Computed values

ZrCd₂O₄ [Pbam], on the lattice of Ca2ZrO4; DFT-HSE06; calculated E_g: 2.83 eV
Ga3P2Sb [I-4m2], at 6 GPa; DFT-r2SCAN; calculated E_g: 0.84 eV; vs experiment: Ga3P2Sb (alloy, F-43m): band gap = 1.7 eV (film, spectroscopic ellipsometry)
Pt₈Co [I4/mmm], at 5 GPa; DFT-PBEsol; calculated E_g: 0.00 eV
Zn₂MgSeTe₂ [I-4m2]; HSE12; calculated E_g: 2.63 eV
AuCaSrSb [F-43m], +1.5% uniaxial strain along [100]; evGW0@r2SCAN; calculated E_g: 0.75 eV
MgZnO2 [P-6m2], at 4.5 GPa; HSE06@PBE; calculated E_g: 3.11 eV; vs experiment: Mg0.5Zn0.5O (alloy): band gap = 4.5 eV (film)
indium monosulfide (InS) [P6₃/mmc]; sX-LDA; calculated E_g: 1.13 eV; vs experiment: InS (β, orthorhombic, Pnnm): band gap = 2.07 eV (indirect)
RuOsCaO₆ [P312]; LAK; calculated E_g: 0.18 eV
SnCl₃ [C2/m], at 8 GPa; PBEsol+D3 (remark: doubtful: the cells may differ in a second way, such as a distortion that only some of them made, so their differences needn't come from the stated change); calculated E_g: 1.14 eV
WTi₂C₂ [Cm]; DFT-HSE06; calculated E_g: 0.00 eV
Ti2PtSi2 [P4/mbm]; DFT-HSE06; calculated E_g: 0.00 eV
CsNaLi2Se2 [P4mm]; DFT-HSE06; calculated E_g: 2.83 eV
AuAg₂K₃Cl₆ [C2/m]; DFT (LDA); calculated E_g: 3.30 eV
Sn₄Mg₂Se₅Te [P3m1]; DFT (LDA); calculated E_g: 0.00 eV
A-type lanthanum oxide, +1.2% shear strain between [0001] and [11-20]; evGW0@r2SCAN; calculated E_g: 5.71 eV; vs experiment: unstrained La2O3 (P-3m1): band gap = 6.0 eV
Ag₃HfS₄ [P-43m]; DFT-PBEsol; calculated E_g: 0.00 eV
ZnHgCd₂Se₄ [Cm]; DFT-r2SCAN; calculated E_g: 0.62 eV
La₂CaTe₃ [P-3m1], +5.4% shear strain between [0001] and [1-100]; DFT-PBEsol; calculated E_g: 0.00 eV
monocalcium aluminate (CaAl₂O₄) [P2₁/m], -1.6% biaxial strain in the (001) plane; DFT-HSE06; calculated E_g: 6.75 eV
arsenic trioxide (As₂O₃) [R3m]; HSE06+D3; calculated E_g: 4.53 eV; vs experiment: As2O3 (phase not stated): band gap = 4.0 eV (approximate value)
ZnY₃Mg₂ [P-3m1]; LDA (VWN)+SOC; calculated E_g: 0.00 eV
SnZnCu₂S₃Se [P1], -1% uniaxial strain along [010]; evGW@r2SCAN; calculated E_g: 0.62 eV
wurtzite zinc telluride, +2.25% shear strain between [0001] and [1-100]; DFT-HSE06; calculated E_g: 2.25 eV; vs experiment: ZnTe (P63mc): band gap = 2.3 eV (nanostructure, micro-photoluminescence of single nanowires at room temperature)
B₃N₂As [I-4m2]; DFT-HSE06; calculated E_g: 1.74 eV
mercury selenide (HgSe) [P3₂21]; GLLB-SC; calculated E_g: 2.36 eV; vs experiment: HgSe (F-43m): band gap = 0.0 eV (zero-gap material)
GaAlN2 [R-3m], +0.75% uniaxial strain along [0001]; SCAN+rVV10; calculated E_g: 2.52 eV
Sc2ZrIn [Pmm2]; HISS; calculated E_g: 0.00 eV
Ag2Sc4BiAsSe4 [C222]; DD-RSH-CAM; calculated E_g: 2.31 eV
Ta2NbV3Mn6 [Cmmm], +2% biaxial strain in the (010) plane; DFT-PBEsol; calculated E_g: 0.00 eV
ordered Sc₀.₅Al₀.₅N [P3m1], -1.6% biaxial strain in the (0001) plane; RS-DDH; calculated E_g: 4.37 eV
RbNaMgO2 [C2/c]; HSE12; calculated E_g: 4.72 eV
magnesium boron nitride (Mg₃BN₃) [P4/mmm], +1% biaxial strain in the (001) plane; DFT-HSE06; calculated E_g: 1.15 eV